First-principles data

| Compound | Space group | System | Functional | Remark | Result | experiment |
|---|---|---|---|---|---|---|
| lanthanum aluminum oxide LaAlO3 | I4/mcm | - | WC | - | calculated band gap 3.48 eV | LaAlO3 (amorphous): band gap 5.6 eV |
| rock-salt InN | Fm-3m | -0.75% biaxial strain in the (001) plane | SevenNet-0 (machine-learned potential) | - | lowest optical phonon at the zone centre (negative if imaginary) 218.9 cm⁻¹ | - |
| lithium gallium vanadium sulfide LiGaVS4 | Imma | +3% equibiaxial strain in (100) | GGA-PBEsol | - | longest distance from S to its first shell of neighbours 2.562 Å; strain normal to the (100) plane -3.405 % | - |
| intermetallic MnFeCo2 | Imm2 | -1.2% equibiaxial strain in (001) | GGA-PBEsol | doubtful | energy relative to the unstrained cell 4.607 meV/atom | - |
| Sn2GeSiO8 | Pm | +3% biaxial strain in the (001) plane | rigid-ion Morse (force field) | - | energy relative to the unstrained cell 20.25 meV/atom; mean in-plane stress, positive in tension 10.02 GPa | - |
| BaGeAs2 | P3m1 | - | PBE+D3(BJ) | - | density 4.509 g/cm³; mean distance to the nearest neighbour 2.581 Å; lattice constant a 4.270 Å; lattice constant c 8.392 Å; mean distance from the Ba site to its 3 nearest neighbours 3.007 Å | - |
| K2Te | Fm-3m | - | GGA-PBE | - | mean electron effective mass 0.30 m_e | - |
| FePtNi2 | P-3m1 | - | PET-OMat-S (machine-learned potential) | - | bulk modulus 200 GPa | - |
| strontium scandium zirconium oxide SrSc2ZrO6 | Pmc21 | - | MACE-MPA-0 (machine-learned potential) | - | volume 12.6 Å³/atom | - |
| Ca3CSe | Pm-3m | - | GGA-PBEsol | - | lowest optical phonon at the zone centre (negative if imaginary) -38.18 cm⁻¹ | - |
| copper manganese oxide CuMnO2 | C2/m | ε_[010] = -0.75%, uniaxial | GGA-PBEsol | - | largest spin moment on one atom 3.184 μB; energy relative to the unstrained cell 0.566 meV/atom | unstrained CuMnO2 (C2/m): ordered moment 3.03 μB (for Mn, 4 K, neutron powder diffraction) |
| CaCu5-type LaCo5 | P6/mmm | -0.5% uniaxial strain along [1-100] | GGA-PBEsol | - | volume 13.7 Å³/atom | unstrained LaCo5 (P6/mmm): volume 14.96 Å³/atom (diffraction) |
| CoPdGeSi | Pmn21 | - | GGA-PBE | - | density 7.820 g/cm³; mean distance to the nearest neighbour 2.367 Å; lattice constant a 3.332 Å; lattice constant b 5.519 Å; lattice constant c 6.145 Å; mean distance from the Co site to its 10 nearest neighbours 2.623 Å | - |
| Si2GeO6 | C222 | +2% equibiaxial strain in (100) | HSE06@PBE | - | calculated band gap 6.32 eV | - |
| TaNi3Cu3Ga | Pmmm | - | optB88-vdW | - | volume 12.6 Å³/atom | - |
| intermetallic PdNi2 | Immm | - | r²SCAN | - | density of states within about 0.2 eV of the Fermi level 1.236 states/eV per atom; mean Fermi velocity 3.015 10⁵ m/s; spin polarisation near the Fermi level -77.98 %; largest spin moment on one atom 0.913 μB | - |
| Bi4As | I4/mmm | - | GGA-PBE | - | lowest optical phonon at the zone centre (negative if imaginary) -34.00 cm⁻¹ | - |
| Sc3InN4 | C2/m | - | DFT-LDA | - | calculated band gap 0.92 eV | - |
| β-GaCo | - | ε_[110] = -2.4%, uniaxial | GGA-PBE | - | density 8.971 g/cm³; mean distance to the nearest neighbour 2.482 Å; shortest distance from Ga to its first shell of neighbours 2.482 Å; longest distance from Ga to its first shell of neighbours 2.504 Å; mean transverse strain 1.006 % | - |
| titanium palladium sulfide TiPdS4 | P2/m | - | rVV10 | - | volume 19.4 Å³/atom | - |
| ordered Ga0.5Al0.5As | P3m1 | - | PBE+D2 | - | volume 22.4 Å³/atom | - |
| indium aluminum phosphide In5AlP6 | P3m1 | - | GGA-PBE | - | bulk modulus 63 GPa | - |
| ordered InSb0.5As0.5 | P3m1 | - | PBE+D3(BJ) | - | volume 31.8 Å³/atom | - |
| ordered AlIn0.5Ga0.5O3 | P-3m1 | - | DFT-LDA | - | volume 10.0 Å³/atom | - |